Compound  Symmetry  System  observed  Theory  Remark  Result
MgAuIn  F$\bar{4}$3m  compare: mixture  -  DFT-PBE  -  PBE-optimized volume 23.18 Å^3/atom; energy of formation calculated with the PBE functional -0.408 eV/atom
β-lithium phosphate  -  -  highest zone-centre phonon 1093 cm⁻¹ (powder, infrared absorption)  DFT-r2SCAN  without LO-TO splitting  ω$_{max}$(Γ) 1055 1/cm
BaCu$_{2}$  P6/mmm  -  -  DFT-r2SCAN  -  magnetic moment per atom 0.0 Bohr magnetons per atom
CaPbSe$_{2}$  R$\bar{3}$m  -  -  DFT-r2SCAN  -  low-frequency dielectric constant 29
KBe$_{2}$F$_{5}$  P321  -  -  r²SCAN+rVV10  -  calculated density 2.53 g/cm³; energy relative to competing phases 5 meV atom⁻¹; cohesive energy 5.09 eV/atom
LiRuGaAl  F-43m  -  -  DFT-PBE  -  magnetic moment per atom 0.0 Bohr magnetons per atom
Ba1 K1 N4 Nb2  P4mm, tetragonal  pair: Ba K  -  a learned potential  -  lowest energy to swap two atoms with a machine-learned force field (MLFF-optimized cells, not reoptimized by DFT) -0.09 eV; MLIP energy of the most stable alternative ordering relative to the crystal (smallest cells, or any cell if clearly below the crystal, relaxed with the MLIP but not DFT) -14 meV atom⁻¹
BaPbSi$_{2}$O$_{6}$  Fm$\bar{3}$m  -  -  DFT-HSE06  -  E$_{form}$ -2.2 eV/atom
Ba$_{6}$AgInN$_{2}$  P$\bar{6}$m2  -  -  DFT-r2SCAN  -  magnetic moment per atom 0.0 Bohr magnetons per atom
Na$_{5}$TiNb$_{3}$O$_{12}$  P3  -  -  DFT-r2SCAN  -  calculated density 4.15 g/cm³; energy relative to competing phases 53 meV atom⁻¹; cohesive energy 5.69 eV/atom
Sn$_{4}$As$_{3}$I  R$\bar{3}$m  -  -  r²SCAN+rVV10  -  magnetic moment per atom 0.0 Bohr magnetons per atom
NaPr2Br6  P-3  -  -  r²SCAN+rVV10  4f moments left out  magnetic moment per atom 0.0 Bohr magnetons per atom
rhombohedral K$_{2}$LiAlF$_{6}$  R$\bar{3}$m  -  -  r²SCAN+rVV10  -  low-frequency dielectric constant 6
Ni$_{4}$FeO$_{5}$  I4/m  -  -  r²SCAN+U  -  site magnetic moment (max.) 3.41 Bohr magnetons; net magnetization 0.00 T; FM stabilisation energy against the most favourable competing order -103 meV per magnetic atom
PtHfO4  Cmmm  temperature: 300, grain: 20  -  Boltzmann equation in PET-MAD, on a structure that the potential relaxed and DFT didn't  -  mean LTC at room temperature (phonon Boltzmann equation, machine-learned force field) 42.28 W/(m·K); largest principal value of the lattice thermal conductivity tensor at room temperature (machine learning interatomic potential, phonon BTE) 62.24 W/(m·K); lattice thermal conductivity along the least conductive direction at room temperature (BTE, machine-learned potential) 27.92 W/(m·K); ratio of maximum to minimum directional lattice thermal conductivity at room temperature from the Boltzmann transport equation with a machine learning interatomic potential 2.23; average lattice thermal conductivity without isotope scattering at room temperature from the Boltzmann transport equation with a machine-learned interatomic potential 42.68 W/(m·K); mean frequency-normalised phonon linewidth at room temperature from MLIP-based Boltzmann transport 0.8 %
Pt$_{2}$B  P$\bar{3}$m1  -  -  r²SCAN+rVV10  -  current spin polarization P (majority minus minority) 0.0 %; √⟨v_F²⟩ 9.13 10⁵ m/s; ħω_p (minimum over directions) 6.85 eV; resistivity–MFP product 9.2 10⁻¹⁶ Ω m²; resistivity–mean free path product along the most favorable axis 8.2 10⁻¹⁶ Ω m²; highest ρλ among the transport axes 9.9 10⁻¹⁶ Ω m²
SrAgH  Cmcm  -  -  DFT-r2SCAN  -  calculated density 5.14 g/cm³; energy relative to competing phases 109 meV atom⁻¹; cohesive energy 2.70 eV/atom; N(E$_{F}$) 0.22 per eV per atom
B4 Rh4 Tm1  P42/nmc, tetragonal  -  -  r²SCAN, at 300 K with vibrations  -  equilibrium volume at room temperature (r2SCAN + phonons) 11.60 Å^3/atom
YNiSn  P$\bar{6}$2m  -  -  r²SCAN, from the optical spectrum  -  free-carrier plasma frequency ω$_{p}$ 2.85 eV
V$_{2}$Pd  Fmmm  -  -  DFT-PBEsol  -  magnetic moment per atom 0.0 Bohr magnetons per atom
TiNbB$_{2}$  Amm2  -  -  DFT-r2SCAN  -  calculated band-gap energy 0.0 eV
chalcopyrite TlCuS2  I-42d  -  volume 21.87 Å³/atom (diffraction)  r²SCAN+rVV10  -  average volume per atom 22 Å^3/atom
Sc$_{3}$AsO$_{6}$  P$\bar{3}$  -  -  r²SCAN+D4  -  calculated band-gap energy 3.9 eV
RbNi2Si2  I4/mmm  -  -  DFT-PBEsol  -  average volume per atom 20 Å^3/atom